DFT results

Formula  Space group  experimental value  Theory  Result
GdAgCs₂Cl₆  Fm3̄m  -  DFT-HSE06  computed direct gap Eg^dir 5.39 eV
YCu4Au3O12  Im-3  -  DFT-HSE06  computed direct gap Eg^dir 2.07 eV; computed SOC-corrected band gap 1.91 eV
Al₃NiNaCl₁₂  P2₁/c  -  DFT-HSE06  computed direct gap Eg^dir 4.74 eV
Ru₂CuCsO₈  R3̄  -  DFT-HSE06  computed direct gap Eg^dir 0.43 eV
In₄Ba₃O₉  R32  -  DFT-HSE06  computed direct gap Eg^dir 3.08 eV; computed SOC-corrected band gap 3.08 eV
BaSrMgF6  P-31c  -  DFT-r2SCAN  computed direct gap Eg^dir 7.17 eV
Ba2TiSe4  Pnma  -  DFT-HSE06  computed direct gap Eg^dir 2.36 eV; computed SOC-corrected band gap 2.34 eV
KZn₂BO₃Br₂  R32  optical gap 6.01 eV (UV absorption edge), optical gap 5.93 eV (UV absorption)  DFT-HSE06  computed direct gap Eg^dir 5.41 eV; computed SOC-corrected band gap 5.41 eV
HgCrTeO6  C2/c  -  DFT-HSE06  computed direct gap Eg^dir 2.87 eV; computed SOC-corrected band gap 2.85 eV
InLaCa₂Te₄  P2/m  -  DFT-HSE06  computed direct gap Eg^dir 0.78 eV; computed SOC-corrected band gap 0.22 eV; computed direct band gap with SOC 0.76 eV
Tl2SiF6  Fm-3m  -  DFT-HSE06  computed direct gap Eg^dir 6.12 eV; computed SOC-corrected band gap 5.89 eV; computed direct band gap with SOC 5.89 eV
C13H8N3O7Re  P-1  -  r2SCAN+rVV10  computed direct gap Eg^dir 1.89 eV; computed SOC-corrected band gap 1.82 eV
RbNpCl2F6  Immm  -  DFT-HSE06  computed direct gap Eg^dir 3.53 eV
CrInRb₂Br₆  Fm3̄m  -  DFT-HSE06  computed direct gap Eg^dir 0.67 eV
InKO  C2/m  -  DFT-HSE06  computed direct gap Eg^dir 1.43 eV; computed SOC-corrected band gap 0.87 eV
MgNa₂Si  P6₃/mmc  -  DFT-HSE06  computed direct gap Eg^dir 0.56 eV; computed SOC-corrected band gap 0.37 eV
Ba3SrBi2S  Immm  -  DFT-HSE06  computed direct gap Eg^dir 1.06 eV; computed SOC-corrected band gap 0.54 eV; computed direct band gap with SOC 0.54 eV
C₈H₆IN₃  Pna2₁  -  r2SCAN+rVV10  computed direct gap Eg^dir 3.25 eV; computed SOC-corrected band gap 3.24 eV
FrAuSiS3  C2/m  -  DFT-HSE06  computed direct gap Eg^dir 3.26 eV; computed SOC-corrected band gap 2.86 eV; computed direct band gap with SOC 3.15 eV
C₁₁H₁₅ClN₂O₃S  P1̄  -  DFT-HSE06  computed direct gap Eg^dir 4.49 eV; computed SOC-corrected band gap 4.47 eV
Cd₂K₃Cl₇  I4/mmm  -  DFT-HSE06  computed direct gap Eg^dir 4.51 eV; computed SOC-corrected band gap 3.95 eV
Rb2NaCrO4  P21  -  r2SCAN+U  computed direct gap Eg^dir 0.75 eV
C₉H₆O₄  P2₁/c  -  DFT-HSE06  computed direct gap Eg^dir 3.73 eV; computed SOC-corrected band gap 3.73 eV
UMg₂Tl₃S₆  C2/m  -  DFT-HSE06  computed direct gap Eg^dir 2.37 eV